Calculations on Ga2PSb (space group P3m1) (on the lattice of Ga2AsSb) with GGA-PBE yield a lowest optical phonon at the zone centre (negative if imaginary) of 55.79 cm⁻¹.

Calculations on TiGe3O8 (space group C2/m) with GGA-PBE yield a volume of 10.0 Å³ per atom.

Calculations on K2Sn2Se5 (space group C2/c) (+2% biaxial strain in the (010) plane, other dimensions held) with PBE0@PBE yield a calculated band gap of 2.19 eV.

Calculations on PdNiGe2 (space group P21/m) (+0.5% biaxial strain in the (001) plane) with GGA-PBE yield a lattice constant a of 5.634 Å, a lattice constant b of 3.575 Å, a lattice constant c of 6.062 Å, a density of 8.442 g/cm³, a mean distance to the nearest neighbour of 2.423 Å and a shortest distance from Ni to its first shell of neighbours of 2.360 Å.

Calculations on MgCd2SnO4 (space group P3m1) with GGA-PBEsol yield a calculated band gap of 0.00 eV.

Calculations on rock-salt rubidium fluoride (space group Fm-3m) ((110) biaxial strain, ε = -3%) with GLLB-SC (remark: doubtful) yield a hole mass (harmonic mean over directions) of 2.518 m_e.

Calculations on Cu4Ga4S3Se5 (space group P3m1) with optB86b-vdW (remark: doubtful: it includes the strain energy of another functional's geometry) yield a formation energy of -0.26 eV per atom.

With GGA-PBEsol, we obtain for Ba2ZrTiO6 (space group Fm-3m) (biaxially strained by +2% in the (001) plane, cell otherwise fixed) an energy relative to the unstrained cell of 13.12 meV/atom and a mean in-plane stress, positive in tension of 7.374 GPa.

With PET-OMat-S (machine-learned potential), we obtain for Mn6AlSn (space group P-6m2) (remark: not the ground state) a lowest optical phonon at the zone centre (negative if imaginary) of 111.9 cm⁻¹.

Calculations on SnCdSeTe (space group P4/mmm) (with the lattice vectors of SnGeSeTe) with GGA-PBE (remark: without LO-TO splitting) yield a highest zone-center phonon frequency of 124 cm⁻¹.

Calculations on InAl6PAs6 (space group Imm2) (with the lattice vectors of GaAl6PAs6) with WC yield a calculated band gap of 1.18 eV.

Calculations on In2GaP3 (space group P3m1) ((0001) biaxial strain, ε = +1.5%) with WC yield a mean electron effective mass of 0.06 electron masses.

Calculations on Ga2Al2P3As (space group Pm) ((100) biaxial strain, ε = +2.4%) with PBE+D3(BJ) yield a hole mass (harmonic mean over directions) of 0.252 m_e, an energy relative to the unstrained cell of 13.43 meV/atom and a mean in-plane stress, positive in tension of 4.117 GPa.

Calculations on hexagonal PtSn with GGA-PBEsol yield a volume of 20.0 Å³ per atom. When it is measured, the volume is 19.78 Å³/atom (diffraction).

Calculations on Mn3Co4Ni (space group Amm2) with GGA-PBEsol yield a density of states within about 0.2 eV of the Fermi level of 1.630 states/eV per atom.

Calculations on TiPd4AlI2 (space group Imm2) ((001) biaxial strain, ε = -1.2%) with PBE+D3(BJ) yield a volume of 19.9 Å³ per atom.

With r²SCAN, we obtain for Sr2TiGeO6 (space group Fm-3m) (with the lattice vectors of Sr2ZrGeO6) a calculated smallest direct gap of 2.853 eV.

With PBE0@PBE, we obtain for Mg2Cd3Zn3O8 (space group P3m1) (uniaxial strain ∥ [0001]: +1.2%) a calculated band gap of 2.38 eV.

Calculations on γ-MoC (space group P-6m2) (-1% uniaxial strain along [0001]) with MACE-MPA-0 (machine-learned potential) yield a lowest optical phonon at the zone centre (negative if imaginary) of 443.6 cm⁻¹.

With GGA-PBE, we obtain for HfWO4 (space group Pmn21) (+2.4% biaxial strain in the (001) plane) a longest distance from Hf to its first shell of neighbours of 2.140 Å and a strain normal to the (001) plane of -3.212 %.

With WC, we obtain for TiCo2 (space group P63/mmc) a net magnetic moment of 0.20 μB per atom.

Calculations on cubic zirconia (space group Fm-3m) with AM05 yield a calculated band gap of 3.33 eV. Measurements on it find a band gap of 5.8 eV (cubic fluorite, indirect).

Calculations on a sheet of Sn4S5Se3 with GGA-PBEsol yield a lattice constant a of 3.706 Å, a lattice constant b of 12.81 Å, a mean distance to the nearest neighbour of 2.601 Å and a height between the outermost atoms of 3.298 Å.

Calculations on 2H-silicon carbide (at 10 GPa) with GGA-PBE yield a calculated smallest direct gap of 4.008 eV. In the lab, SiC (cubic, F-43m) at ambient pressure shows a smallest direct gap of 6.0 eV (300 K).

With DFT-LDA, we obtain for TiV3O8 (space group P2/m) (at 10 GPa) a density of states within about 0.4 eV of the Fermi level of 0.555 states/eV per atom, a spin polarisation near the Fermi level of 49.70 % and a largest spin moment on one atom of 0.812 μB.

With DFT-LDA, we obtain for Hf2ZrMoO8 (space group Amm2) a net magnetic moment of 0.17 μB per atom.

With GGA-PBE, we obtain for Na5LiS6 (space group Amm2) ((001) biaxial strain, ε = -0.75%) a lattice constant a of 5.277 Å, a lattice constant b of 13.03 Å, a lattice constant c of 7.612 Å, a density of 1.994 g/cm³, a mean distance to the nearest neighbour of 2.499 Å and a shortest distance from Li to its first shell of neighbours of 2.744 Å.

Calculations on Y6InC2Pb (space group P4/mmm) with r²SCAN (remark: doubtful: it includes the strain energy of another functional's geometry) yield a formation energy of -0.74 eV per atom.

With PET-OMAD-S (machine-learned potential), we obtain for WAl (space group Cmmm) a lowest optical phonon at the zone centre (negative if imaginary) of 51.48 cm⁻¹.

With DFT-LDA, we obtain for rock-salt vanadium carbide (remark: without LO-TO splitting) a highest zone-center phonon frequency of 575 cm⁻¹.

Calculations on β-H2NiO2 (at 2 GPa) with rev-vdW-DF2 yield a lowest optical phonon at the zone centre (negative if imaginary) of 326.5 cm⁻¹.

Calculations on rock-salt titanium nitride (space group Fm-3m) (uniaxial strain ∥ [001]: -2%) with GGA-PBEsol yield a volume of 9.2 Å³ per atom. Experimentally, unstrained TiN (Fm-3m) has a volume of 9.49 Å³/atom (diffraction).